Fe3 Ge1 Mn6 Si2 [P-3m1, #164] was studied in MACE-MPA-0 (machine-learned potential), where its volume equals 11.5 Å³/atom.
Within DFT (LDA), bct Sn [I4/mmm, #139] is found to have a volume of 25.7 Å³/atom. Measurements on Sn (I4/mmm) find a volume of 29.51 Å³/atom (diffraction).
Within rSCAN, C2 Ta1 Zr1 [P4/mmm, #123] is found to have a volume of 11.9 Å³/atom.
Within r²SCAN+D3(BJ), Al1 B3 P4 [Cm, #8] is found to have a volume of 13.6 Å³/atom.
SeS2 [C2] (+1% biaxial strain in the (010) plane) was studied in r²SCAN+rVV10, where its volume equals 25.6 Å³/atom.
Within DFT-PBEsol, Al1 Co1 [P213, #198] (under biaxial strain of +3% in the (111) plane) is found to have a volume of 12.2 Å³/atom.
Within MACE-MPA-0 (machine-learned potential), ordered Hf0.75Zr0.25O2 [P2/m, #10] is found to have a volume of 12.9 Å³/atom.
Pt1 S1 [P42/m, #84] was studied in RPBE, where its volume equals 17.9 Å³/atom. As measured, Pt1 S1 (P42/mmc) has a volume of 18.36 Å³/atom (diffraction).
cinnabar-type HgSe (under biaxial strain of +1.5% in the (0001) plane) was studied in PET-MAD-S 1.6+D3(BJ) (machine-learned potential), where its volume equals 27.2 Å³/atom. Measurements on unstrained HgSe (F-43m) find a volume of 28.15 Å³/atom (diffraction).
Within DFT-PBEsol, Cu1 Ga1 S2 [P3m1, #156] (under biaxial strain of -2% in the (0001) plane) is found to have a volume of 17.9 Å³/atom. Measurements on unstrained Cu1 Ga1 S2 (I-42d) find a volume of 18.72 Å³/atom (diffraction).
Within DFT-PBE, Cu [Fm-3m, #225] is found to have a volume of 11.9 Å³/atom. Experiment gives it a volume of 11.58 Å³/atom (diffraction).
ordered Hf0.6Zr0.4N [Immm, #71] was studied in DFT-PBE, where its volume equals 11.8 Å³/atom.
CoPd [R-3m] was studied in MEAM (force field), where its volume equals 13.2 Å³/atom.
Mo1 O9 W2 [P4/mmm, #123] was studied in DFT-PBE, where its volume equals 14.1 Å³/atom.
Within DFT-PBE, Ge4 S1 Se1 Te2 [C2/m, #12] is found to have a volume of 24.5 Å³/atom.
Within rev-vdW-DF2, ordered GeS0.6Se1.4 [Cm, #8] is found to have a volume of 22.5 Å³/atom.
Within DFT-PBE, fcc Ni is found to have a volume of 11.0 Å³/atom. Experimentally, it has a volume of 10.94 Å³/atom (diffraction).
ordered Ge0.25Si0.75 [P2/m, #10] was studied in DFT (r2SCAN), where its volume equals 20.7 Å³/atom.
Pb2CO3Br2 [P4/mbm] (at 7.5 GPa) was studied in DFT-PBEsol, where its volume equals 17.2 Å³/atom. As measured, Pb2CO3Br2 (P4/mbm) at ambient pressure has a volume of 19.67 Å³/atom (diffraction).
Co1 Mo1 Ni1 Si3 [R3m, #160] (under biaxial strain of -0.8% in the (0001) plane) was studied in DFT-PBEsol, where its volume equals 13.3 Å³/atom.
Within DFT (r2SCAN), Ca4 Ge1 N4 [P21/c, #14] (under biaxial strain of +3% in the (010) plane) is found to have a volume of 16.1 Å³/atom.
Sn2AsI [R-3m] was studied in DFT (LDA), where its volume equals 28.7 Å³/atom.
Within DFT-PBEsol, Al1 Au1 [Cmmm, #65] is found to have a volume of 16.4 Å³/atom.
Within DFT-PBE, Ni3Cu5 [P2/m] (+0.75% biaxial strain in the (010) plane) is found to have a volume of 11.6 Å³/atom.